Computed values

Q: What does r2SCAN meta-GGA give for CsBrF6 (R-3m, #166) (under biaxial strain of +0.75% in the (11-20) plane) (remark: without LO-TO splitting)?
A: The highest zone-center phonon is 559 cm-1.
In the lab, unstrained CsBrF6 (R-3) shows a highest zone-centre phonon of 562 cm⁻¹ (powder, Raman).

Task: estimate the optB88-vdW result for Au2Si (Fm-3m, #225).
Answer: density of states within about 0.2 eV of the Fermi level 0.368 states/eV per atom and mean Fermi velocity 11.35 10⁵ m/s

Q: What does DFT (PBEsol) give for CaPtGeSi2 (I4mm, #107)?
A: The bulk modulus is 105 GPa.

Task: estimate the HSE06 hybrid DFT result for La2PdCuGe2 (P-6m2, #187).
Answer: lowest optical phonon at the zone centre (negative if imaginary) 37.81 cm⁻¹

Task: estimate the PBEsol+D3(BJ) result for LaFBr2 (P63/mmc) (-0.75% uniaxial strain along [11-20]) (remark: doubtful: it relaxed to a cell whose proportions differ from the given one's by over 8%).
Answer: lowest optical phonon at the zone centre (negative if imaginary) 31.23 cm⁻¹

Task: estimate the r2SCAN meta-GGA result for Mg3Au2Ag3 (P-62m, #189).
Answer: density of states within about 0.2 eV of the Fermi level 0.284 states/eV per atom

Q: What does DFT (PBEsol) give for YLuBiO2 (I4mm)?
A: The density of states within about 0.2 eV of the Fermi level is 0.116 states/eV per atom, the shear modulus (Hill average) is 38.77 GPa, the Young's modulus (Hill average) is 99.68 GPa, the elastic constant C11 is 155.6 GPa, the elastic constant C12 is 67.38 GPa and the elastic constant C13 is 36.48 GPa.

Task: estimate the r2SCAN meta-GGA result for SrCdNBr (R-3m, #166) (remark: doubtful).
Answer: hole mass (harmonic mean over directions) 0.743 m_e